DFT results

HSE predicts that α-quartz O₂Si has a computed energy gap of 7.6 eV. Experiment gives O2Si (P3221) a band gap of 9.0 eV (quartz, approximate).
RPBE predicts that C₂SiTa (space group P4̄m2, tetragonal) (remark: without LO-TO splitting) has a highest Γ-point phonon frequency of 706 cm⁻¹.
r²SCAN gives fluorite PrO2 (space group Fm-3m) (at 8 GPa) a DOS within ~0.2 eV of E_F of 1.533 states/eV per atom, an average band velocity magnitude at E_F of 0.904 10⁵ m/s, a spin polarisation of the electronic states near the Fermi level of 100 % and a maximum site-projected spin moment of 1.210 μB. In the lab, PrO2 (Fm-3m) at ambient pressure shows an ordered moment of 0.6 μB (for Pr, low temperature, approximate value).
DFT-LDA gives ordered Zn₀.₂₅Cd₀.₇₅Te (space group P4̄3m, cubic) (-2.4% uniaxial strain along [110]) a computed minimum direct energy gap of 0.673 eV.
SCAN predicts that a free-standing 2D crystal of MoTe₂ has an ionization energy of 5.0 eV.
rSCAN predicts that N₃NbTi₂ (space group P3̄m1, trigonal) has a DOS within ~0.2 eV of E_F of 0.464 states/eV per atom.
GGA-PBEsol predicts that AuInFe4Se8 (space group F-43m) has an E_form of -0.2 eV/atom.
HSEsol gives LaO₃Sc (space group R3̄c, rhombohedral) (at 6 GPa) a computed minimum direct energy gap of 5.803 eV. When LaO3Sc (Pnma) at ambient pressure is measured, the band gap is 6.0 eV (onset of optical conductivity).
PET-OMAD-S (machine-learned potential) gives IrO2 (space group P42/mnm) (-4.5% biaxial strain in the (001) plane) a strain energy of 71.06 meV atom⁻¹ and an average in-plane stress (tensile positive) of -25.99 GPa.
GGA-PBEsol gives SrCaSn2O6 (space group I-42m) (remark: doubtful: it includes the strain energy of another functional's geometry) an E_form of -2.3 eV/atom.
GGA-PBE gives a free-standing 2D crystal of MoReTe₄ an E_form of -0.1 eV/atom.
GGA-PBEsol predicts that ordered Ba₀.₅Sr₀.₅HfO₃ (space group Amm2, orthorhombic) has a computed minimum direct energy gap of 3.850 eV.
LAK predicts that ordered Ga₀.₅Al₀.₅P (space group P4̄m2, tetragonal) has a harmonic mean of the directional hole effective masses of 0.322 m0.
DFT-LDA predicts that TaMoSe4 (space group P-6m2) has a DOS within ~0.2 eV of E_F of 0.449 states/eV per atom.
GGA-PBEsol gives CaO₉Pb₂Ta₃ (space group P4/mmm, tetragonal) (-0.5% biaxial strain in the (001) plane) a length of lattice vector a of 4.003 Å, a unit-cell edge length c of 12.11 Å, a density ρ of 9.768 g cm⁻³, a mean nearest-neighbour (NN) spacing of 2.159 Å, a minimum distance from O to its nearest neighbors of 1.977 Å and a longest center-to-vertex distance in the O coordination polyhedron of 2.050 Å.
GGA-PBEsol gives Co₂Ta (space group Fd3̄m, cubic) a DOS within ~0.2 eV of E_F of 1.566 states/eV per atom.
GGA-PBEsol predicts that CuIr (space group R3̄m, rhombohedral) (started as CuPt type) has a DOS within ~0.2 eV of E_F of 1.169 states/eV per atom and an average band velocity magnitude at E_F of 3.655 10⁵ m/s.
GGA-PBE predicts that C15 Cr₂Ta has a density ρ of 11.38 g cm⁻³, a mean nearest-neighbour (NN) spacing of 2.591 Å, a length of lattice vector a of 6.929 Å and an average distance from the Cr site to its 6 nearest neighbors of 2.450 Å. As measured, Cr2Ta (Fd-3m) has a = 6.947 Å (MgCu2 type). As measured, Cr2Ta (C14, P63/mmc) has a density of 11.2 g/cm³.
revPBE+D3(BJ) predicts that HgPbS₂ (space group R3m, rhombohedral) has a harmonic mean of the directional hole effective masses of 0.487 m0.
GGA-PBEsol predicts that HfO₄V (space group Pc, monoclinic) (+1.5% biaxial strain in the (010) plane) has a DOS within ~0.4 eV of E_F of 0.345 states/eV per atom, a spin polarisation of the electronic states near the Fermi level of 96.69 %, a maximum site-projected spin moment of 0.761 μB, a strain energy of 4.440 meV atom⁻¹ and an average in-plane stress (tensile positive) of 4.514 GPa.
GGA-PBE gives 4H-SZn an E_form of -0.8 eV/atom. Experiment gives SZn (phase not stated) a formation enthalpy of -202.9 kJ/mol (298 K).
MACE-MPA-0 (machine-learned potential) gives BaPbHf2O6 (space group P4/mmm) a B_0 of 168 GPa.
GGA-PBEsol predicts that O₆ScSr₂Ta (space group R3̄, rhombohedral) has an E_form of -3.3 eV/atom.
GGA-PBE predicts that Fe3Pd2 (space group I4/mmm) has a DOS within ~0.2 eV of E_F of 0.716 states/eV per atom, a spin polarisation of the electronic states near the Fermi level of -61.98 % and a maximum site-projected spin moment of 2.970 μB.